Computed values

formula & symmetry & functional & calculated bandgap energy [eV] & lab value \\
\hline
yavapaiite-type BaGe(PO$_{4}$)$_{2}$ & - & HSE06 & 6.54 & - \\
zircon-type LuVO$_{4}$ & I4$_{1}$/amd & HSE06 & 4.49 & band gap 3.76 eV (optical absorption) \\
tetragonal Cs$_{2}$NbSCl$_{5}$ & I4mm & HSE06 & 3.00 & - \\
orthorhombic NaTaWO$_{6}$ & Imma & HSE06 & 4.31 & - \\
Li4SrN2 & I41/amd & r2SCAN & 1.33 & - \\
orthorhombic AsPO$_{5}$ & P2$_{1}$2$_{1}$2$_{1}$ & an optimally tuned hybrid with spin-orbit coupling & 5.82 & - \\
orthorhombic Nb$_{3}$SiN & Cmcm & r²SCANh & 0.00 & - \\
trigonal KPbIO$_{6}$ & P312 & HSE06 & 3.09 & - \\